CaIrO3-type MgSiO₃, [010]–[100] shear strain: +2.25% / PET-OMat-S (machine-learned potential) (remark: without LO-TO splitting) / top optical phonon: 786 cm⁻¹ [experiment: unstrained MgSiO3 (R-3): highest zone-centre phonon = 802 cm⁻¹ (powder, 293 K, Raman spectroscopy)]
In₅AlAs₃Bi₃ (P3m1), -2% [112̄0] uniaxial strain / PET-OMat-S+D3(BJ) (machine-learned potential) (remark: without LO-TO splitting) / top optical phonon: 340 cm⁻¹
Au2ZnSiTe4 (I-42m) / PET-OMat-S (machine-learned potential) (remark: without LO-TO splitting) / top optical phonon: 302 cm⁻¹
ordered CdSn₀.₅Si₀.₅As₂ (I4̄2m) / PET-MAD-S 1.6 (machine-learned potential) (remark: without LO-TO splitting) / top optical phonon: 378 cm⁻¹
ordered Cd₀.₅Hg₀.₂₅Zn₀.₂₅Se (Cm), biaxially strained by +1.6% in the (001) plane / HSE06 (remark: without LO-TO splitting) / top optical phonon: 196 cm⁻¹
K6O2S (P-31m), at 1.5 GPa / PBEsol0 (remark: without LO-TO splitting) / top optical phonon: 332 cm⁻¹
AlMoW₂ (P4₂/mmc) / PBEsol (remark: without LO-TO splitting) / top optical phonon: 361 cm⁻¹
Zr₂YN₃ (P3̄m1) / MACE-MPA-0 (machine-learned potential) (remark: without LO-TO splitting) / top optical phonon: 464 cm⁻¹